Simulation summary

We ran HSE12s on the (100) face of monoclinic BaAg₂SiS₂Te₂ (space group C2, #5) (14.2 Å thick film) (remark: doubtful: the cells may differ in a second way, such as a distortion that only some of them made, so their differences needn't come from the stated change) and found that its calculated band gap is 2.06 eV.

We ran DFT-r2SCAN on a thin (112̄0)-oriented layer of In₂Ga₂P₃As (~10 Å thick, indexed on the ordered crystal's axes, outermost As replaced by Sb) and found that its electron affinity is 3.73 eV.

When LaCrF6 (space group Fm-3m) is calculated with DFT-HSE06, the calculated widest gap near the Fermi level is 5.821 eV, the calculated gap between filled and empty levels is 5.821 eV and the largest spin moment on one atom is 2.575 μB.

We ran DFT-HSE06 on gallium incorporated on the niobium sublattice (GaNb) in triclinic Cu₃Nb₂O₈ (space group P1̄, #2) (1 out of 4) (remark: not the ground state; doubtful: two programs disagree under PBEsol) and found that its net spin moment of the cell is 4 μB.

We ran HISS on the (010) surface of AgCu9 (space group C2/m) (7.2 Å film) (remark: doubtful) and found that its density of states within about 0.2 eV of the Fermi level is 0.230 states/eV per atom.

We ran DFT-PBEsol on BaZn2Sb2 (space group P-3m1) and found that its formation energy is -0.49 eV per atom.

We ran r²SCAN+D3(BJ) on hexagonal InGaSeTe (space group P6₃mc, #186) and found that its volume is 30.1 Å³ per atom.

When triclinic Sc₅O₂ (space group P1̄, #2) is calculated with DFT-r2SCAN, the density of states within about 0.4 eV of the Fermi level is 0.990 states/eV per atom.

We ran r²SCAN+D3(BJ) on a nanosheet of hexagonal zirconium diselenide (space group P6̄m2, #187) (2-layer-thick film) and found that its ionization energy is 5.86 eV. As measured, ZrSe2 (P-3m1) has an ionisation energy of 6.12 eV (single crystal, (001) face, photoemission).

We ran DFT-PBEsol on neutral hydrogen at an interstitial site (Hᵢ) in orthorhombic BaHfSe₃ (space group Cmcm, #63) (30-atom supercell, referenced to the pure elements) and found that its formation energy is 0.66 eV.

When a nanosheet of monoclinic CaSb₂O₄ (space group C2/m, #12) (2-layer-thick film) is calculated with DFT (LDA), the calculated smallest direct gap is 2.741 eV.

We ran DFT-HSE06 on the (010) face of orthorhombic NiTi (space group Pnma, #62) (8.1 Å thick film) and found that its work function is 4.39 eV.

When neutral yttrium on the palladium site (YPd) (4-fold site) in hexagonal YPd₆Ga₄ (space group P6̄m2, #187) (33-site supercell) is calculated with HSE12, the density of states within about 0.4 eV of the Fermi level is 0.288 states/eV per atom.

We ran r²SCAN+D3(BJ)-ATM on a neutral H vacancy (6-fold site) in Fr2MgH4 (space group I4/mmm) (35-atom cell, from the pure elements) and found that its formation energy is 1.21 eV.

We ran DFT-r2SCAN on a neutral O vacancy (site 3 of 4) in Cs2Li2TiO4 (space group P-1) (36-atom cell, from the pure elements) and found that its formation energy is 6.42 eV.

We ran DFT-HSE06 on AgGaSTe (space group Cc) and found that its calculated smallest direct gap is 1.571 eV.